Computed values

1. CuSnBi in P63mc: PBEsol V/N 23.9 Å^3/atom
2. tetragonal Al₂SnTe in I-42d: PBEsol V/N 30.0 Å^3/atom
3. orthorhombic V₆Mo₃ZnRu₂ in Immm: PBEsol V/N 13.6 Å^3/atom
4. monoclinic Au₂Pd₂In in C2/m: r²SCAN+SOC V/N 16.8 Å^3/atom
5. tetragonal Zr₂Sn in I4/mcm: r²SCAN V/N 22.9 Å^3/atom
6. cubic LaPdIn₂ in Fm-3m: PBEsol V/N 22.6 Å^3/atom [expt.: LaPdIn2 (Cmcm): volume 23.24 Å³/atom (diffraction)]
7. orthorhombic TaMo₂Mn in Immm: MACE-MPA-0 (machine-learned potential) V/N 15.3 Å^3/atom
8. tetragonal Ti₃PdAg₂ in P4/mmm: r²SCAN+D3(BJ)-ATM V/N 16.4 Å^3/atom
9. HfRu2TiO8 in Cmm2: LDA V/N 10.5 Å^3/atom
10. orthorhombic TiHf₂NbC₄ in Pmm2: MACE-MPA-0 (machine-learned potential) V/N 11.7 Å^3/atom
11. tetragonal yttrium orthoniobate: r²SCAN V/N 12.4 Å^3/atom [expt.: YNbO4 (C2/c): volume 12.22 Å³/atom (diffraction)]
12. trigonal ordered WS₁.₅Se₀.₅ in P3m1: r²SCAN+D3(BJ) V/N 18.6 Å^3/atom